Computed values

compound	symmetry	functional	result	experiment
ZnMgNF	P6̄m2, no. 187	r2SCAN	calculated Eg (direct) 0.29 eV	-
cadmium metaarsenate	P3̄1m, no. 162	HSE06	calculated Eg (direct) 4.59 eV	-
Al₂TlAsSe₆	P1, no. 1	HSE06	calculated Eg (direct) 2.18 eV	-
hexagonal dilithium peroxide	P6₃/mmc, no. 194	HSE06	calculated Eg (direct) 4.28 eV	optical gap = 3.0 eV (powder, 295 K, UV/Vis diffuse reflectance)
BaTeO3	P21/m	HSE06	calculated Eg (direct) 3.88 eV; crystallographic density Dx 5.51 g/cm³; energy relative to competing phases -30 meV/atom	smallest direct gap = 3.8 eV (powder, diffuse reflectance)
magnesium indium selenide	I4̄, no. 82	HSE06	calculated Eg (direct) 2.30 eV	-
lutetium orthoarsenate	I4₁/a, no. 88	HSE06	calculated Eg (direct) 5.87 eV	-
BNH₂	P3m1, no. 156	HSE06	calculated Eg (direct) 7.25 eV	-
Ca₂SrI₆	P3̄1m, no. 162	r²SCAN+rVV10	calculated Eg (direct) 4.25 eV	-
YSrO₂I	Cmcm, no. 63	HSE06	calculated Eg (direct) 4.35 eV; crystallographic density Dx 4.79 g/cm³; energy relative to competing phases 103 meV/atom	-
AlGa₄N₅	Imm2, no. 44	HSE06	calculated Eg (direct) 3.40 eV; crystallographic density Dx 5.59 g/cm³; energy relative to competing phases 14 meV/atom	Al0.2Ga0.8N (alloy, P63mc): band gap = 3.81 eV (film, photoluminescence peak)
NaBiCl4	P-1	r2SCAN	calculated Eg (direct) 4.13 eV	-
In₃PbF₅	R32, no. 155	optB86b-vdW	calculated Eg (direct) 0.35 eV	-
hafnium nitride iodide	Cmcm, no. 63	HSE06	calculated Eg (direct) 2.66 eV	-
WAlKO₅	Cc, no. 9	HSE06	calculated Eg (direct) 4.46 eV	-
SrZnSnSe4	I222	r²SCAN+rVV10	calculated Eg (direct) 2.24 eV	-
NiY₆I₁₀	P1̄, no. 2	HSE06	calculated Eg (direct) 0.98 eV; calculated band gap in the presence of spin-orbit coupling 0.87 eV	-
zinc selenite	Pnma, no. 62	HSE06	calculated Eg (direct) 5.39 eV	-
SnHg₂Cl₆	C2/m, no. 12	HSE06	calculated Eg (direct) 2.80 eV	-
barium zirconium selenide	Cmc2₁, no. 36	HSE06	calculated Eg (direct) 0.12 eV	-
lutetium trihydroxide	P6₃/m, no. 176	r2SCAN	calculated Eg (direct) 4.31 eV	-
Ca₃Cu₂CN₄	P4̄m2, no. 115	HSE06	calculated Eg (direct) 1.61 eV	-
LaPS	Pnma, no. 62	HSE06	calculated Eg (direct) 1.28 eV	-
CdNaF₃	R3c, no. 161	HSE06	calculated Eg (direct) 5.62 eV	-
HgLi₂GeTe₄	I4̄, no. 82	HSE06	calculated Eg (direct) 1.88 eV; crystallographic density Dx 5.24 g/cm³; energy relative to competing phases -6 meV/atom	-
vanadium dioxide fluoride	Cc, no. 9	HSE06	calculated Eg (direct) 2.99 eV	-
Ba2CdI3Br3	P31m	HSE06	calculated Eg (direct) 3.05 eV	-
ZnMgGeTe₃	R3m, no. 160	HSE06	calculated Eg (direct) 2.25 eV	-
Cs₂Te₂O₅	Amm2, no. 38	HSE06	calculated Eg (direct) 3.17 eV; crystallographic density Dx 4.78 g/cm³; energy relative to competing phases 30 meV/atom	-
rock salt germanium(II) sulfide	Fm3̄m, no. 225	HSE06	calculated Eg (direct) 0.08 eV	GeS (Pnma): smallest direct gap = 1.6 eV (single crystal, room-temperature absorption)
Cs₂GeI₃Br	Cmc2₁, no. 36	HSE06	calculated Eg (direct) 1.83 eV	-
romarchite (tin(II) oxide)	-	HSE06	calculated Eg (direct) 2.64 eV	smallest direct gap = 2.27 eV